{"compound": "MgCdZnO3", "space_group": "No. 156", "system": "+0.5% biaxial strain parallel to (0001)", "method": "HSE06", "calculated minimum vertical band gap [eV]": 1.312}
{"compound": "Cd2Bi2Se5", "space_group": "No. 164", "method": "PET-OMat-S (machine-learned potential)", "remark": "doubtful: it includes the strain energy of another functional's geometry", "E_form [eV per atom]": -0.42}
{"compound": "Mg4Se3Te", "space_group": "P3m1", "system": "+0.8% uniaxial strain along [1-100]", "method": "PET-MAD-S 1.6 (machine-learned potential)", "total energy per atom referenced to zero strain [meV atom⁻¹]": 0.238, "σ (uniaxial, tension positive) [GPa]": 0.353}
{"compound": "Cr2PbGeI2", "system": "2D sheet", "method": "PBE", "remark": "doubtful", "work function [eV]": 4.52}
{"compound": "AlBiFe2O6", "space_group": "No. 146", "system": "at 3 GPa", "method": "PBE", "maximum spin magnetic moment on a single atom [μB]": 3.514}
{"compound": "monoclinic zirconia", "experimental value": "smallest direct gap = 5.3 eV (monoclinic, electron energy loss spectroscopy)", "method": "HSE06@PBE", "calculated minimum vertical band gap [eV]": 5.641}
{"compound": "CaRu2ZrO6", "space_group": "R32", "method": "BLYP", "remark": "doubtful: it includes the strain energy of another functional's geometry", "E_form [eV per atom]": -2.04}
{"compound": "ordered MoSe1.5Te0.5", "space_group": "No. 156", "system": "uniaxially strained by -1.5% along [11-20]", "method": "MACE-MPA-0+D3(BJ) (machine-learned potential)", "remark": "without LO-TO splitting", "top zone-centre optical mode [cm-1]": 332}
{"compound": "FeCoPd", "space_group": "No. 107", "method": "MACE-MPA-0 (machine-learned potential)", "remark": "doubtful: it relaxed to a cell whose proportions differ from the given one's by over 8%; without LO-TO splitting", "top zone-centre optical mode [cm-1]": 213}
{"compound": "Ir3NiGeSi3", "space_group": "Pm", "method": "r2SCAN", "E_form [eV per atom]": -0.59}
{"compound": "ZrPCl", "space_group": "No. 156", "method": "LDA", "B0 [GPa]": 34}
{"compound": "LuScAlN3", "space_group": "No. 44", "method": "LDA", "remark": "doubtful: the gap is so narrow that the bands may be inverted", "directionally averaged hole effective mass (harmonic mean) [m_e]": 0.376}
{"compound": "Cd6Se5Te", "space_group": "No. 156", "method": "Stillinger-Weber (force field)", "average volume per atom [Å3/atom]": 28.7}
{"compound": "K2ZnZrO4", "space_group": "No. 216", "system": "at 3 GPa", "method": "mBJ", "calculated band gap [eV]": 4.37}
{"compound": "Li4Cu2AgAl", "space_group": "No. 166", "method": "PBEsol", "calculated band gap [eV]": 0.00}
{"compound": "LuTlPI", "space_group": "No. 160", "method": "PBE+D3(BJ)", "lowest Γ-point phonon frequency excluding acoustic modes (imaginary reported as negative) [cm-1]": 47.60}
{"compound": "SrTiI2", "space_group": "No. 164", "method": "LDA", "N(E) within ~0.2 eV of EF [states/eV per atom]": 0.853, "mean Fermi velocity ⟨vF⟩ [10⁵ m/s]": 2.230}
{"compound": "Mn6InSb", "space_group": "No. 187", "system": "magnetic moments reversed on every other (0001) plane", "method": "PW91", "remark": "doubtful: it includes the strain energy of another functional's geometry", "E − EFM (FM-initialized reference) [meV per Mn atom]": -38.70}
{"compound": "elpasolite Cs2LiLaI6", "method": "PBE", "remark": "doubtful", "directionally averaged hole effective mass (harmonic mean) [m_e]": 1.072}
{"compound": "HgMnSSe", "space_group": "No. 160", "method": "LDA", "magnetic moment [μB per atom]": 0.62}
{"compound": "ordered Sn0.125Ge0.125Si0.75", "space_group": "No. 8", "method": "PBE", "shortest Ge nearest-neighbour distance [Å]": 2.390, "distance from Ge to its farthest first-shell neighbor [Å]": 2.449}
{"compound": "Y2BiO2", "space_group": "No. 139", "system": "+0.75% biaxial strain parallel to (001)", "method": "PET-OMAD-S (machine-learned potential)", "lowest Γ-point phonon frequency excluding acoustic modes (imaginary reported as negative) [cm-1]": 58.31}
{"compound": "Co2Sb2O7 pyrochlore", "method": "r2SCAN", "magnetic moment [μB per atom]": 0.00}
{"compound": "wurtzite lithium fluoride", "space_group": "No. 186", "system": "+2% biaxial strain parallel to (0001)", "experimental value": "unstrained LiF (Fm-3m): highest zone-centre phonon = 305.2 cm⁻¹", "method": "PBEsol", "remark": "without LO-TO splitting", "top zone-centre optical mode [cm-1]": 501}
{"compound": "ordered Ge0.25Sn0.75S1.75Se0.25", "space_group": "No. 156", "method": "PBE+D3(BJ)", "average volume per atom [Å3/atom]": 22.2}
{"compound": "NbWTi2O8", "space_group": "No. 10", "system": "+2% biaxial strain parallel to (010), zero out-of-plane strain", "method": "PBEsol", "calculated band gap [eV]": 0.00}
{"compound": "NiFe", "space_group": "No. 8", "system": "-1% biaxial strain parallel to (001)", "method": "PBE", "distance from Fe to its farthest first-shell neighbor [Å]": 2.565, "perpendicular strain ε⊥ along the (001) normal [%]": 1.121}
{"compound": "aluminum hydride (AlH3)", "space_group": "No. 167", "method": "LDA", "remark": "without LO-TO splitting", "top zone-centre optical mode [cm-1]": 1895}
{"compound": "ordered Sn0.5Ge0.5O2", "space_group": "No. 65", "system": "+1% biaxial strain parallel to (001)", "method": "LDA", "lowest Γ-point phonon frequency excluding acoustic modes (imaginary reported as negative) [cm-1]": 112.6}
{"compound": "HfZr2SnS8", "space_group": "Cm", "method": "PBE+D3(BJ)", "E_form [eV per atom]": -1.36}
{"compound": "ordered Mg0.5Zn0.5SiO3", "space_group": "No. 146", "method": "PBE", "remark": "doubtful", "directionally averaged hole effective mass (harmonic mean) [m_e]": 2.453}
{"compound": "In3AlGa2N6", "space_group": "No. 157", "system": "uniaxially strained by +1.5% along [0001]", "method": "PBE0@PBE", "calculated minimum vertical band gap [eV]": 2.147}